DFT results

* Zr2N2Te in P63/mmc: r2SCAN+rVV10 calculated E_gap 0.00 eV
* L12 Ni₃Au, cell parameters taken from AuCu₃: HISS calculated E_gap 0.00 eV
* CuAl2-type NiZr₂, +2.25% strain applied along the [110] axis: hybrid DFT (HSE06) calculated E_gap 0.00 eV [experimental value: unstrained NiZr2 (I4/mcm): band gap 0 eV (a metal, no gap)]
* AlY₃N in Pm3̄m, -0.8% equibiaxial strain in (111): hybrid DFT (HSE06) calculated E_gap 0.00 eV
* Zn₂Pt₃W in P4/mmm: r2SCAN-L calculated E_gap 0.00 eV
* NbScO₄ in Cmc2₁, +2.4% biaxial (001) strain at constant perpendicular cell length: DFT (r2SCAN) calculated E_gap 3.34 eV [experimental value: unstrained NbScO4 (monoclinic wolframite-type, P2/c): band gap 4.8 eV (powder, UV-vis diffuse reflectance)]
* TaZrMo4 in F-43m: hybrid DFT (HSE06) calculated E_gap 0.00 eV
* In₂CuAg in I4/mmm: HISS calculated E_gap 0.00 eV
* Al₃AsTe₂ in C2/m: HISS calculated E_gap 0.00 eV
* AlInBAs₃ in P3m1: DFT-PBEsol calculated E_gap 0.00 eV
* In₄BNP₄ in Cm: hybrid DFT (HSE06) calculated E_gap 0.63 eV
* AgKCsSb in P2₁/m, -3.6% biaxial (001) strain at constant perpendicular cell length: DD-r2SCANH calculated E_gap 1.98 eV
* BeMgPH in P3m1: MN15-L calculated E_gap 0.50 eV
* AuAg₂Na₃F₆ in C2/m, +1.6% biaxial (001) strain at constant perpendicular cell length: r2SCANh calculated E_gap 3.22 eV
* Mg₂PI in R3m: hybrid DFT (HSE06) calculated E_gap 2.16 eV
* SeOF2 in Pca21, at 4 GPa: evGW@r2SCAN calculated E_gap 6.92 eV
* TaScO₄ in P2₁/c: r2SCAN+rVV10 calculated E_gap 3.10 eV
* Al₂CuAsTe₂ in I4̄m2: DD-r2SCANH calculated E_gap 1.86 eV
* ZrBi₂ZnO₆ in R3: TM calculated E_gap 2.92 eV
* BiHgMgLi in F4̄3m: SCAN+rVV10 (remark: doubtful: the gap is so narrow that the bands may be crossed or inverted) calculated E_gap 0.02 eV
* Al₂MgSiO₆ in R3̄: hybrid DFT (HSE06) calculated E_gap 7.69 eV
* AlGa₃As₂Sb₂ in R3m, +2% strain applied along the [11̄00] axis: DFT (LDA) calculated E_gap 0.00 eV
* Ti2Ge in P-62m: optB88-vdW calculated E_gap 0.00 eV
* Ca2ScNbO6 in Fm-3m: DFT (r2SCAN) calculated E_gap 3.28 eV
* AgPd in Pmma: vdW-DF3-opt1 calculated E_gap 0.00 eV
* CaAs₂ in Cmcm: hybrid DFT (HSE06) calculated E_gap 0.00 eV
* La₃SbBiAs in C2/c, P = 1 GPa: r2SCAN+SOC calculated E_gap 0.00 eV
* BaGe₂ in R3̄m, cell parameters taken from SrGe₂: hybrid DFT (HSE06) calculated E_gap 0.00 eV [experimental value: unstrained BaGe2 (orthorhombic, Pnma): band gap 1.0 eV]
* ordered Hf₀.₅Zr₁.₅Hg in P4mm, cell parameters taken from HfZr₃Pt₂: hybrid DFT (HSE06) calculated E_gap 0.00 eV
* ScGaAl2N4 in P3m1, +1% uniaxial strain along [0001], other dimensions held: DFT (r2SCAN) calculated E_gap 3.24 eV
* Ti₂HfC in Cmmm, cell parameters taken from HfTi₂O: DFT-PBEsol calculated E_gap 0.00 eV
* KAsF₄ in C2: DFT (r2SCAN) calculated E_gap 5.27 eV